Computed values

## C5SiTa4Zr2 [Pm], Nb_Ta center (6-fold site), 1 of 8 replaced
r2SCAN meta-GGA results
lattice constant a: 5.628 Å
lattice constant b: 3.213 Å
lattice constant c: 8.639 Å
mean distance from the doped site to its 6 nearest neighbours: 2.307 Å
change in volume per atom: 0.173 %

## Pt5W [Cmmm]
r2SCAN meta-GGA results
lattice constant a: 3.919 Å
lattice constant b: 11.78 Å
lattice constant c: 3.982 Å
density: 20.94 g/cm³
mean distance to the nearest neighbour: 2.717 Å
shortest distance between two atoms: 2.699 Å

## AlAsGa2Sb2 [C222], Sn_As center, Sn doping level: 25%
r2SCAN meta-GGA results
lattice constant a: 6.008 Å
lattice constant b: 18.20 Å
lattice constant c: 6.010 Å
mean distance from the doped site to its 4 nearest neighbours: 2.638 Å
change in volume per atom: 2.012 %

## AgHg2BSe4 [I-4], K substituting for Ag, 1 in 4
r2SCAN meta-GGA results
lattice constant a: 5.817 Å
lattice constant c: 11.76 Å
mean distance from the doped site to its 4 nearest neighbours: 2.926 Å
change in volume per atom: 2.981 %

## CuRuSc4 [P4/mmm]
r2SCAN meta-GGA results
lattice constant a: 3.225 Å
lattice constant c: 11.58 Å
density: 4.751 g/cm³
mean distance to the nearest neighbour: 2.765 Å
mean distance from Cu to its 8 nearest neighbours: 2.786 Å

## Ba2O5Sc2 [Cm]
HSE06 hybrid DFT results
lattice constant a: 8.477 Å
lattice constant b: 16.26 Å
lattice constant c: 5.928 Å

## F4MnZn [P21/c]
HSE06 hybrid DFT results
remark: not the ground state
lattice constant a: 5.794 Å
lattice constant b: 4.843 Å
lattice constant c: 5.798 Å
density: 4.322 g/cm³
mean distance to the nearest neighbour: 2.057 Å
β of the conventional cell: 112.0 °

## Sc2FeCo3 [R-3m], Au substituting for Fe, 1 in 4
r2SCAN meta-GGA results
lattice constant a: 4.935 Å
lattice constant c: 12.14 Å
mean distance from the doped site to its 6 nearest neighbours: 2.578 Å
change in volume per atom: 2.400 %

## AuCa3Ge2Sn3 [P31m]
r2SCAN meta-GGA results
lattice constant a: 7.590 Å
lattice constant c: 4.440 Å

## Mn5Si3-type Si3Y5
r2SCAN meta-GGA results
lattice constant a: 8.455 Å
lattice constant c: 6.401 Å
measured: a = 8.41, c = 6.344 Å

## Hg2Zn3Se3Te2 [Cm]
HSE06 hybrid DFT results
lattice constant a: 14.23 Å
lattice constant b: 4.277 Å
lattice constant c: 10.48 Å
density: 6.516 g/cm³
mean distance to the nearest neighbour: 2.552 Å
β of the conventional cell: 119.5 °

## As2Sr3 [P-3m1]
DFT (PBEsol) results
lattice constant a: 5.214 Å
lattice constant c: 6.728 Å
density: 4.327 g/cm³
mean distance to the nearest neighbour: 3.135 Å
mean distance from As to its 8 nearest neighbours: 3.249 Å

## YHfGe [P4/nmm], Zr substituting for Hf, 1 in 8
r2SCAN meta-GGA results
lattice constant a: 4.176 Å
lattice constant c: 7.869 Å
mean distance from the doped site to its 8 nearest neighbours: 2.944 Å
change in volume per atom: 0.255 %

## AgZnIn [P3m1]
DFT (PBEsol) results
lattice constant a: 3.095 Å
lattice constant c: 6.692 Å
density: 8.619 g/cm³
mean distance to the nearest neighbour: 2.769 Å
mean distance from In to its 12 nearest neighbours: 3.021 Å

## ScZn2Zr [P4/mmm]
r2SCAN meta-GGA results
lattice constant a: 3.279 Å
lattice constant c: 6.831 Å
density: 6.035 g/cm³
mean distance to the nearest neighbour: 2.866 Å
shortest distance between two atoms: 2.853 Å

## 1T-S2Ta, Cr_Ta center, Cr doping level: 25%
r2SCAN+rVV10 results
lattice constant a: 3.385 Å
lattice constant c: 5.881 Å
mean distance from the doped site to its 6 nearest neighbours: 2.409 Å
change in volume per atom: -0.069 %